DFT results

hexagonal Laves phase CaMg₂
functional: DFT-r2SCAN
ΔE_f: -0.13 eV atom⁻¹
experiment: formation enthalpy = -39.4 kJ/mol (Laves phase, 298 K, acid solution calorimetry)

ThCr2Si2-type SrPd₂Sb₂ [I4/mmm]
functional: r2SCAN+rVV10
calculated energy gap: 0.00 eV
experiment: band gap = 0 eV (ThCr2Si2 type, a metal, no gap)

LiBaH₃ [Pm-3m]
functional: DFT-HSE06
calculated energy gap: 3.29 eV

sulvanite Cu₃TaS₄
functional: DFT-r2SCAN
hole effective mass in the heaviest direction: 1.022 m₀
VB1–VB2 splitting at the VBM: 0.00 eV

Li₂AgP [F-43m]
functional: DFT-HSE06
net magnetization: 0.00 μB per atom

CaY₂Te₄ [P2/m]
functional: DFT-HSE06
calculated direct band gap: 1.22 eV

TlSeH [P21/m]
functional: r2SCAN, averaged at 300 K
average hole effective mass: 0.41 m₀

Hg₃AsBr₃ [P-3m1]
functional: HSE06+D3
calculated energy gap: 1.56 eV

Y₂Ag₂Au [I4/mmm]
functional: DFT-PBEsol
mean linear thermal expansion coefficient at 300 K (full QHA, PBEsol): 15.7 ppm/°C
degree of compensation of positive thermal expansion by NTE modes at T = 300 K, calculated with PBEsol: 5 %
mean linear CTE mismatch vs 21 × 10⁻⁶/K at 300 K (PBEsol): 6.9 ppm/°C

SrHBr [P4/nmm]
functional: DFT-r2SCAN
pressure coefficient of the mean refractive index: 15.00 10⁻³ per GPa
max. stress optical coefficient (SOC): 3.1 per TPa
largest longitudinal-mode acousto-optic figure of merit: 14 10⁻¹⁵ s³/kg

ThZnP₂ [P3m1]
functional: DFT-r2SCAN
ΔE_f: -0.92 eV atom⁻¹

L21 LuAu₂In
functional: DFT-PBEsol
ρ: 14.39 g/cc
electronic DOS g(E_F): 0.40 per eV per atom

K₂AuBi [Cmcm]
functional: r2SCAN+rVV10
ρ: 5.87 g/cc
formation energy ΔE_cp relative to the most competing phases: -23 meV/atom
cohesive energy: 2.54 eV atom⁻¹

Cd(SeCN)₂ [C2/m]
functional: DFT-r2SCAN
ΔE_f: 0.16 eV atom⁻¹

CaY₅As₄ [P-3m1]
functional: DFT-r2SCAN
formation energy ΔE_cp relative to the most competing phases: 49 meV/atom
electronic DOS g(E_F): 0.35 per eV per atom

Cs₂Sr₂BiAs [P4mm]
functional: r2SCAN+rVV10
volume per atom: 44.7 A^3/atom

CrB-type VB [Cmcm]
functional: DFT-r2SCAN
net magnetization: 0.00 μB per atom

3R-MoSe₂
functional: HSE06, on the structure from r2SCAN+rVV10
ion-clamped dielectric constant from the HSE06 hybrid functional: 12.64
experiment: MoSe2 (2H, P63/mmc): electronic permittivity = 17.1 (in the basal plane, infrared reflectivity)

RaSrBi [I4/mmm]
functional: r2SCAN+rVV10
ρ: 6.56 g/cc
cohesive energy: 3.00 eV atom⁻¹
electronic DOS g(E_F): 0.265 per eV per atom

La2SnS4 [I-42d]
functional: DFT-r2SCAN
electronic contribution to the dielectric constant: 9.15

YBiO2Cl2 [P4/nmm]
functional: DFT-HSE06
calculated direct band gap: 4.62 eV

LiPt₂Zn [P4/mmm]
functional: DFT-r2SCAN
ΔE_f: -0.60 eV atom⁻¹

YSnGe [Cmcm], element: Sn
functional: a learned potential, harmonic, on a structure that the potential relaxed and DFT didn't
minimum optical mode frequency at Γ from a machine-learning force field (MLFF, imaginary modes negative): 64 cm⁻¹
highest Γ-point phonon frequency without LO-TO splitting (machine-learning potential): 210 cm⁻¹
lowest vibrational wavenumber among modes that double the unit cell (machine-learned force field, negative when imaginary): 46 cm⁻¹
wavenumber of the largest imaginary mode from a machine-learned force field (written as negative, 0 if absent): 0 cm⁻¹
upper limit of the phonon spectrum predicted by an ML potential: 210 cm⁻¹
MLIP-predicted mean phonon wavenumber: 131 cm⁻¹

Ge₂Se₃ [Cmc2₁]
functional: r2SCAN+rVV10
ΔE_f: -0.12 eV atom⁻¹

TbMn₂Si₂ [I4/mmm]
functional: DFT-r2SCAN
ρ: 6.47 g/cc
formation energy ΔE_cp relative to the most competing phases: -56 meV/atom
electronic DOS g(E_F): 0.62 per eV per atom

Ca₂ZnP₂ [Pmmn]
functional: DFT-r2SCAN
ρ: 3.14 g/cc
formation energy ΔE_cp relative to the most competing phases: 31 meV/atom
cohesive energy: 3.61 eV atom⁻¹

SrCaTi₂O₆ [Pmn2₁], ISPIN = 1
functional: r2SCAN+rVV10
volume per atom: 11.5 A^3/atom

V₂Mo₂O₁₁ [C2]
functional: r2SCAN+rVV10
volume per atom: 13.2 A^3/atom

Y3Pd2Pt4In3 [P-3m1]
functional: DFT-r2SCAN
ρ: 11.49 g/cc
cohesive energy: 5.18 eV atom⁻¹
electronic DOS g(E_F): 0.453 per eV per atom

BaBr₂ [R3m]
functional: DFT-r2SCAN
volume per atom: 42.7 A^3/atom
experiment: BaBr2 (Pnma): volume = 33.90 Å³/atom (diffraction)

PbTiGeO₅ [C2/c]
functional: G0W0 with spin-orbit coupling
calculated energy gap: 3.68 eV

MgTcB₄ [Pbam]
functional: a learned potential, quasi-harmonic to first order, on a structure that the potential relaxed and DFT didn't
direction-averaged linear CTE at 300 K (MLIP): 5.9 ppm/°C
average coefficient of linear thermal expansion between 300 and 1000 K from a machine-learned interatomic potential: 7.7 ppm/°C
MLIP-predicted mode-averaged Gruneisen parameter at T = 300 K: 1.30
α_V K_T (300 K, ML potential): 3.65 MPa/K
linear thermal expansion coefficient along the a axis at 300 K from a machine-learning potential: 5.1 ppm/°C
α_b (300 K, MLIP): 6.8 ppm/°C